Q: What does GGA-PBEsol give for orthorhombic TiNb2Mo3 (Cmm2) (+3.6% biaxial (100) strain at constant perpendicular cell length)?
A: The calculated bandgap energy is 0.00 eV.

Task: estimate the HSE06 result for trigonal Ta4NbMoC3 (P3m1).
Answer: volume 13.5 Å^3/atom

Task: estimate the LDA result for tetragonal Ti2GeAsTe2 (P-4m2).
Answer: volume 20.0 Å^3/atom

Experiment gives NiSnF6 (R-3) at ambient pressure a volume of 13.18 Å³/atom (diffraction).
Q: What does MACE-MPA-0 (machine-learned potential) give for NiSnF6 (R-3) (at 2.5 GPa)?
A: The volume is 12.6 Å^3/atom.

Task: estimate the SevenNet-0 (machine-learned potential) result for CaY2InN (P4/mmm) (remark: without LO-TO splitting).
Answer: highest optical phonon frequency at Γ 276 cm^-1

Task: estimate the HSE06 result for orthorhombic V2Al (Cmcm) (ε_biax = +2% in the (010) plane) (remark: without LO-TO splitting).
Answer: highest optical phonon frequency at Γ 383 cm^-1

Task: estimate the MACE-MPA-0 (machine-learned potential) result for trigonal GaAlBP3 (P3m1).
Answer: elastic tensor component C44 40.29 GPa, isotropic Poisson ratio (VRH) 0.294, HV (empirical estimate) 6.451 GPa, longitudinal sound speed in the polycrystalline material 6.851 km s⁻¹, polycrystalline shear wave velocity 3.700 km s⁻¹ and Debye temperature from elastic constants 471.1 K

Task: estimate the rVV10 result for monoclinic Ga4TeSeS2 (Cm) (+2% biaxial (100) strain at constant perpendicular cell length) (remark: without LO-TO splitting).
Answer: highest optical phonon frequency at Γ 302 cm^-1

In the lab, unstrained AgGaO2 (3-layer polytype, R-3m) shows a band gap of 2.5 eV (powder, diffuse reflectance).
Q: What does HSE06 give for alpha-silver gallate ([1-100], [11-20] shear strain component = +2.25%)?
A: The calculated bandgap energy is 2.03 eV.

Task: estimate the HSE06 result for MgHfAg4 (Cmmm) (at 6 GPa).
Answer: DOS near EF (about ±0.2 eV) 0.312 states/eV per atom

Task: estimate the HSE06 result for hexagonal Mg2Mn3O8 (P63mc).
Answer: volume 10.1 Å^3/atom

Task: estimate the r²SCAN result for monoclinic Mg2Ag4Si2SeS7 (Pm) (remark: doubtful).
Answer: harmonic average of the effective mass of holes over crystal directions 0.859 m₀

Q: What does HSE06 give for tetragonal TaNi6Sn (P4/mmm)?
A: The DOS near EF (about ±0.2 eV) is 0.409 states/eV per atom.

Q: What does PBEsol+DMFT give for orthorhombic VHf2NbC4 (Pmmm)?
A: The max. long-lived d moment (PM state) is 0.272 μB, the maximum equal-time d-shell moment is 1.780 μB and the quasiparticle mass renormalisation is 1.168.

Q: What does r²SCAN+D3(BJ) give for orthorhombic NbAu5 (Cmmm) (uniaxially strained by -2.4% along [001])?
A: The DOS near EF (about ±0.2 eV) is 0.763 states/eV per atom, the strain energy Es is 1.456 meV/atom and the longitudinal stress in uniaxial tension (+) or compression (−) is -1.215 GPa.

Q: What does r²SCAN give for Nb5WSn2 (P-4m2)?
A: The formation energy is -0.16 eV atom⁻¹.